Computed values

[r2SCAN+rVV10] Li3TlU2Se6 (C2/m, no. 12): average volume per atom = 25.2 Å^3/atom
[r2SCAN] ordered Y3PTe0.5S1.5 (C2/m, no. 12): average volume per atom = 23.1 Å^3/atom
[r2SCAN] CeRhSiH (P4/nmm, no. 129): average volume per atom = 16.0 Å^3/atom
[r2SCAN] Sc3Mg4Pd4 (Immm): average volume per atom = 19.1 Å^3/atom
[r2SCAN] PdAgZn4 (C2/m, no. 12): average volume per atom = 14.5 Å^3/atom
[r2SCAN+rVV10] Cs3SrPb2Cl9 (P-3m1, no. 164): average volume per atom = 35.7 Å^3/atom
[r2SCAN] Zr3Rh2CuAl3 (P-62m, no. 189): average volume per atom = 17.0 Å^3/atom
[r2SCAN] magnesium hydroxide fluoride (P212121, no. 19): average volume per atom = 8.7 Å^3/atom [measured: Mg(OH)F (Pnma): volume = 9.10 Å³/atom (diffraction)]
[r2SCAN] La3CrAl3Ge2 (P-62m, no. 189): average volume per atom = 22.9 Å^3/atom
[r2SCAN] TlNpO3(TeO3) (P1): average volume per atom = 19.0 Å^3/atom
[r2SCAN] Mg4Cu2Ga5 (P2/m, no. 10): average volume per atom = 17.0 Å^3/atom
[r2SCAN] Zr4Ti2In3C3 (C2/c, no. 15): average volume per atom = 17.3 Å^3/atom
[r2SCAN] LaYPt4Ge4 (P4mm, no. 99): average volume per atom = 19.0 Å^3/atom
[r2SCAN] Fe2Ni6Rh (C2/m, no. 12): average volume per atom = 11.3 Å^3/atom
[r2SCAN] FeNiPt3 (C2/c): average volume per atom = 13.9 Å^3/atom
[r2SCAN] CdPa2NpO8 (I-4m2, no. 119): average volume per atom = 13.0 Å^3/atom